{"formula": "YScFe2CGe2", "sg": "#8", "xc": "PET-OMat-S (machine-learned potential)", "arithmetic mean of the Voigt and Reuss shear moduli [GPa]": 64.95, "isotropic Young's modulus in the Voigt–Reuss–Hill (VRH) scheme [GPa]": 164.7, "ν (Hill average)": 0.268, "longitudinal wave speed cL in a polycrystal [km/s]": 5.743, "polycrystalline shear wave velocity [km/s]": 3.232, "Debye characteristic temperature from elastic data [K]": 430.6}
{"formula": "MgCd4S4Se", "sg": "#44", "xc": "PET-MAD-S 1.6 (machine-learned potential)", "arithmetic mean of the Voigt and Reuss shear moduli [GPa]": 16.33, "isotropic Young's modulus in the Voigt–Reuss–Hill (VRH) scheme [GPa]": 44.77, "ν (Hill average)": 0.370, "longitudinal wave speed cL in a polycrystal [km/s]": 4.224, "polycrystalline shear wave velocity [km/s]": 1.917, "Debye characteristic temperature from elastic data [K]": 218.8}
{"formula": "YGaF6", "sg": "#225", "xc": "SevenNet-0 (machine-learned potential)", "arithmetic mean of the Voigt and Reuss shear moduli [GPa]": 36.70, "isotropic Young's modulus in the Voigt–Reuss–Hill (VRH) scheme [GPa]": 97.31, "elastic stiffness constant C11 [GPa]": 218.0, "elastic stiffness constant C12 [GPa]": 30.60, "elastic stiffness constant C44 [GPa]": 17.23, "ν (Hill average)": 0.326}
{"formula": "RuCoPbO6", "sg": "#149", "xc": "PET-OMat-S (machine-learned potential)", "arithmetic mean of the Voigt and Reuss shear moduli [GPa]": 46.68, "isotropic Young's modulus in the Voigt–Reuss–Hill (VRH) scheme [GPa]": 115.9, "elastic stiffness constant C11 [GPa]": 205.4, "elastic stiffness constant C12 [GPa]": 88.40, "elastic stiffness constant C13 [GPa]": 35.25, "elastic stiffness constant C33 [GPa]": 68.23}
{"formula": "BaGa2GeO6", "sg": "#148", "xc": "PBEsol", "arithmetic mean of the Voigt and Reuss shear moduli [GPa]": 50.84, "isotropic Young's modulus in the Voigt–Reuss–Hill (VRH) scheme [GPa]": 132.4, "elastic stiffness constant C11 [GPa]": 257.8, "elastic stiffness constant C12 [GPa]": 88.57, "elastic stiffness constant C13 [GPa]": 40.53}
{"formula": "Cd3Zn4S3Te4", "sg": "R3m", "xc": "PET-OMat-S (machine-learned potential)", "arithmetic mean of the Voigt and Reuss shear moduli [GPa]": 17.56, "isotropic Young's modulus in the Voigt–Reuss–Hill (VRH) scheme [GPa]": 46.49, "elastic stiffness constant C11 [GPa]": 67.06, "elastic stiffness constant C12 [GPa]": 30.79, "elastic stiffness constant C13 [GPa]": 28.31, "elastic stiffness constant C33 [GPa]": 89.33}
{"formula": "Hg2SiS4", "sg": "I-42m", "xc": "PBEsol", "arithmetic mean of the Voigt and Reuss shear moduli [GPa]": 14.83, "isotropic Young's modulus in the Voigt–Reuss–Hill (VRH) scheme [GPa]": 39.01, "elastic stiffness constant C11 [GPa]": 46.06, "elastic stiffness constant C12 [GPa]": 24.35, "elastic stiffness constant C13 [GPa]": 32.13}
{"formula": "Y4Ta2O11", "sg": "#2", "xc": "SevenNet-0 (machine-learned potential)", "arithmetic mean of the Voigt and Reuss shear moduli [GPa]": 69.77, "isotropic Young's modulus in the Voigt–Reuss–Hill (VRH) scheme [GPa]": 183.4, "ν (Hill average)": 0.314, "longitudinal wave speed cL in a polycrystal [km/s]": 6.181, "polycrystalline shear wave velocity [km/s]": 3.217, "Debye characteristic temperature from elastic data [K]": 456.4}
{"formula": "HfPdNiAl", "sg": "#216", "xc": "MACE-MPA-0 (machine-learned potential)", "arithmetic mean of the Voigt and Reuss shear moduli [GPa]": 18.66, "isotropic Young's modulus in the Voigt–Reuss–Hill (VRH) scheme [GPa]": 53.74, "elastic stiffness constant C11 [GPa]": 158.4, "elastic stiffness constant C12 [GPa]": 144.0, "elastic stiffness constant C44 [GPa]": 34.58, "ν (Hill average)": 0.440}
{"formula": "AgLiIn2Te4", "sg": "#82", "xc": "PET-OMat-S+D3(BJ) (machine-learned potential)", "arithmetic mean of the Voigt and Reuss shear moduli [GPa]": 10.34, "isotropic Young's modulus in the Voigt–Reuss–Hill (VRH) scheme [GPa]": 28.06, "elastic stiffness constant C11 [GPa]": 39.97, "elastic stiffness constant C12 [GPa]": 28.67, "elastic stiffness constant C13 [GPa]": 29.05, "elastic stiffness constant C33 [GPa]": 41.61}
{"formula": "Ir3Ni2", "sg": "I4/mmm", "xc": "PET-OMat-S (machine-learned potential)", "arithmetic mean of the Voigt and Reuss shear moduli [GPa]": 141.5, "isotropic Young's modulus in the Voigt–Reuss–Hill (VRH) scheme [GPa]": 362.1, "elastic stiffness constant C11 [GPa]": 485.5, "elastic stiffness constant C12 [GPa]": 162.4, "elastic stiffness constant C13 [GPa]": 212.0, "elastic stiffness constant C33 [GPa]": 337.6}
{"formula": "Ru3Mo3Ni2", "sg": "P4mm", "xc": "MACE-MPA-0 (machine-learned potential)", "arithmetic mean of the Voigt and Reuss shear moduli [GPa]": 101.7, "isotropic Young's modulus in the Voigt–Reuss–Hill (VRH) scheme [GPa]": 271.7, "elastic stiffness constant C11 [GPa]": 373.1, "elastic stiffness constant C12 [GPa]": 232.2, "elastic stiffness constant C13 [GPa]": 226.3, "elastic stiffness constant C33 [GPa]": 377.0}
{"formula": "Zr3In2Ga", "sg": "#123", "xc": "PET-OMat-S (machine-learned potential)", "arithmetic mean of the Voigt and Reuss shear moduli [GPa]": 44.44, "isotropic Young's modulus in the Voigt–Reuss–Hill (VRH) scheme [GPa]": 115.2, "elastic stiffness constant C11 [GPa]": 149.3, "elastic stiffness constant C12 [GPa]": 56.06, "elastic stiffness constant C13 [GPa]": 72.60, "elastic stiffness constant C33 [GPa]": 144.2}
{"formula": "MgSnF6", "sg": "#225", "xc": "MACE-MPA-0 (machine-learned potential)", "arithmetic mean of the Voigt and Reuss shear moduli [GPa]": 40.85, "isotropic Young's modulus in the Voigt–Reuss–Hill (VRH) scheme [GPa]": 102.9, "elastic stiffness constant C11 [GPa]": 168.7, "elastic stiffness constant C12 [GPa]": 22.64, "elastic stiffness constant C44 [GPa]": 27.11, "ν (Hill average)": 0.260}
{"formula": "AgZn2AlSe4", "sg": "#6", "xc": "PET-OMat-S (machine-learned potential)", "arithmetic mean of the Voigt and Reuss shear moduli [GPa]": 19.91, "isotropic Young's modulus in the Voigt–Reuss–Hill (VRH) scheme [GPa]": 52.80, "ν (Hill average)": 0.326, "longitudinal wave speed cL in a polycrystal [km/s]": 3.973, "polycrystalline shear wave velocity [km/s]": 2.018, "Debye characteristic temperature from elastic data [K]": 231.3}
{"formula": "Ta8Ni3Pt", "sg": "#98", "xc": "EAM (force field)", "arithmetic mean of the Voigt and Reuss shear moduli [GPa]": 52.06, "isotropic Young's modulus in the Voigt–Reuss–Hill (VRH) scheme [GPa]": 141.5, "highest Γ-point phonon frequency of the simulation cell [cm-1]": 284.2, "configurational energy (P422 ordering taken as zero) [meV per atom]": 5.363, "ν (Hill average)": 0.359, "longitudinal wave speed cL in a polycrystal [km/s]": 3.882}
{"formula": "Mg2Zn2Se3Te", "sg": "#5", "xc": "PET-OMAD-S (machine-learned potential)", "arithmetic mean of the Voigt and Reuss shear moduli [GPa]": 18.22, "isotropic Young's modulus in the Voigt–Reuss–Hill (VRH) scheme [GPa]": 48.68, "ν (Hill average)": 0.336, "longitudinal wave speed cL in a polycrystal [km/s]": 4.098, "polycrystalline shear wave velocity [km/s]": 2.037, "Debye characteristic temperature from elastic data [K]": 230.6}
{"formula": "TaIr2Al3", "sg": "#123", "xc": "PET-OMat-S (machine-learned potential)", "arithmetic mean of the Voigt and Reuss shear moduli [GPa]": 103.5, "isotropic Young's modulus in the Voigt–Reuss–Hill (VRH) scheme [GPa]": 264.0, "elastic stiffness constant C11 [GPa]": 358.2, "elastic stiffness constant C12 [GPa]": 107.4, "elastic stiffness constant C13 [GPa]": 140.6, "elastic stiffness constant C33 [GPa]": 273.5}
{"formula": "Cr3Te4", "sg": "#148", "xc": "PBEsol", "arithmetic mean of the Voigt and Reuss shear moduli [GPa]": 18.72, "isotropic Young's modulus in the Voigt–Reuss–Hill (VRH) scheme [GPa]": 50.15, "elastic stiffness constant C11 [GPa]": 85.42, "elastic stiffness constant C12 [GPa]": 32.72, "elastic stiffness constant C13 [GPa]": 43.82, "elastic stiffness constant C33 [GPa]": 59.99}
{"formula": "Ag2CoAl3", "sg": "#156", "xc": "MACE-MPA-0 (machine-learned potential)", "arithmetic mean of the Voigt and Reuss shear moduli [GPa]": 33.16, "isotropic Young's modulus in the Voigt–Reuss–Hill (VRH) scheme [GPa]": 89.10, "elastic stiffness constant C11 [GPa]": 143.5, "elastic stiffness constant C12 [GPa]": 77.02, "elastic stiffness constant C13 [GPa]": 64.04, "elastic stiffness constant C33 [GPa]": 156.5}
{"formula": "W2MoGe6", "sg": "C222", "xc": "PBEsol", "arithmetic mean of the Voigt and Reuss shear moduli [GPa]": 109.6, "isotropic Young's modulus in the Voigt–Reuss–Hill (VRH) scheme [GPa]": 274.8, "ν (Hill average)": 0.254, "longitudinal wave speed cL in a polycrystal [km/s]": 5.459, "polycrystalline shear wave velocity [km/s]": 3.137, "Debye characteristic temperature from elastic data [K]": 421.5}
{"formula": "MnP-type PdGe", "sg": "Pnma", "xc": "PET-OMAD-S (machine-learned potential)", "arithmetic mean of the Voigt and Reuss shear moduli [GPa]": 45.67, "isotropic Young's modulus in the Voigt–Reuss–Hill (VRH) scheme [GPa]": 123.1, "ν (Hill average)": 0.348, "longitudinal wave speed cL in a polycrystal [km/s]": 4.568, "polycrystalline shear wave velocity [km/s]": 2.204, "Debye characteristic temperature from elastic data [K]": 293.8, "experiment": "Debye temperature = 299 K (orthorhombic MnP-type, ceramic, calorimetric, low-temperature specific heat fit below 6 K)"}
{"formula": "Ca3Ag2Ga", "sg": "#123", "xc": "PET-MAD-S 1.6 (machine-learned potential)", "arithmetic mean of the Voigt and Reuss shear moduli [GPa]": 21.85, "isotropic Young's modulus in the Voigt–Reuss–Hill (VRH) scheme [GPa]": 55.90, "elastic stiffness constant C11 [GPa]": 61.53, "elastic stiffness constant C12 [GPa]": 30.43, "elastic stiffness constant C13 [GPa]": 33.06, "elastic stiffness constant C33 [GPa]": 64.35}
{"formula": "La2Zr2S7", "sg": "#227", "xc": "SevenNet-0 (machine-learned potential)", "arithmetic mean of the Voigt and Reuss shear moduli [GPa]": 24.09, "isotropic Young's modulus in the Voigt–Reuss–Hill (VRH) scheme [GPa]": 65.18, "elastic stiffness constant C11 [GPa]": 114.8, "elastic stiffness constant C12 [GPa]": 53.27, "elastic stiffness constant C44 [GPa]": 20.44, "ν (Hill average)": 0.353}
{"formula": "Y6PdIn2", "sg": "#189", "xc": "MACE-MPA-0 (machine-learned potential)", "arithmetic mean of the Voigt and Reuss shear moduli [GPa]": 20.54, "isotropic Young's modulus in the Voigt–Reuss–Hill (VRH) scheme [GPa]": 52.97, "elastic stiffness constant C11 [GPa]": 65.00, "elastic stiffness constant C12 [GPa]": 28.68, "elastic stiffness constant C13 [GPa]": 31.88, "elastic stiffness constant C33 [GPa]": 62.32}
{"formula": "Ta4Ru3", "sg": "#191", "xc": "MACE-MPA-0 (machine-learned potential)", "arithmetic mean of the Voigt and Reuss shear moduli [GPa]": 49.68, "isotropic Young's modulus in the Voigt–Reuss–Hill (VRH) scheme [GPa]": 139.2, "elastic stiffness constant C11 [GPa]": 347.7, "elastic stiffness constant C12 [GPa]": 215.1, "elastic stiffness constant C13 [GPa]": 172.0, "elastic stiffness constant C33 [GPa]": 311.9}
{"formula": "Co2PtAl3", "sg": "#65", "xc": "MACE-MPA-0 (machine-learned potential)", "remark": "doubtful: it relaxed to a cell whose proportions differ from the given one's by over 8%", "arithmetic mean of the Voigt and Reuss shear moduli [GPa]": 70.41, "isotropic Young's modulus in the Voigt–Reuss–Hill (VRH) scheme [GPa]": 188.3, "ν (Hill average)": 0.337, "longitudinal wave speed cL in a polycrystal [km/s]": 5.770, "polycrystalline shear wave velocity [km/s]": 2.859, "Debye characteristic temperature from elastic data [K]": 409.9}
{"formula": "Cd3Mg3S2Te4", "sg": "Pm", "xc": "PET-OMat-S+D3(BJ) (machine-learned potential)", "arithmetic mean of the Voigt and Reuss shear moduli [GPa]": 12.84, "isotropic Young's modulus in the Voigt–Reuss–Hill (VRH) scheme [GPa]": 34.98, "ν (Hill average)": 0.362, "longitudinal wave speed cL in a polycrystal [km/s]": 3.626, "polycrystalline shear wave velocity [km/s]": 1.685, "Debye characteristic temperature from elastic data [K]": 181.6}
{"formula": "LaZrC2", "sg": "#166", "xc": "SevenNet-l3i5 (machine-learned potential)", "arithmetic mean of the Voigt and Reuss shear moduli [GPa]": 67.50, "isotropic Young's modulus in the Voigt–Reuss–Hill (VRH) scheme [GPa]": 177.3, "elastic stiffness constant C11 [GPa]": 242.6, "elastic stiffness constant C12 [GPa]": 90.98, "elastic stiffness constant C13 [GPa]": 120.8, "elastic stiffness constant C33 [GPa]": 291.4}
{"formula": "Ta3Ag", "sg": "#65", "case": "at 8 GPa", "xc": "PET-OMat-S (machine-learned potential)", "arithmetic mean of the Voigt and Reuss shear moduli [GPa]": 60.88, "isotropic Young's modulus in the Voigt–Reuss–Hill (VRH) scheme [GPa]": 165.7, "ν (Hill average)": 0.360, "longitudinal wave speed cL in a polycrystal [km/s]": 4.223, "polycrystalline shear wave velocity [km/s]": 1.973, "Debye characteristic temperature from elastic data [K]": 255.8}
{"formula": "BaRa2Al3Si3H3", "sg": "#146", "xc": "r2SCAN", "arithmetic mean of the Voigt and Reuss shear moduli [GPa]": 39.67, "isotropic Young's modulus in the Voigt–Reuss–Hill (VRH) scheme [GPa]": 94.77, "elastic stiffness constant C11 [GPa]": 123.5, "elastic stiffness constant C12 [GPa]": 28.00, "elastic stiffness constant C13 [GPa]": 24.55}
{"formula": "Zr4MoN4", "sg": "#87", "xc": "PET-OMAD-S (machine-learned potential)", "arithmetic mean of the Voigt and Reuss shear moduli [GPa]": 116.3, "isotropic Young's modulus in the Voigt–Reuss–Hill (VRH) scheme [GPa]": 296.1, "elastic stiffness constant C11 [GPa]": 377.7, "elastic stiffness constant C12 [GPa]": 184.3, "elastic stiffness constant C13 [GPa]": 87.22, "elastic stiffness constant C33 [GPa]": 484.5}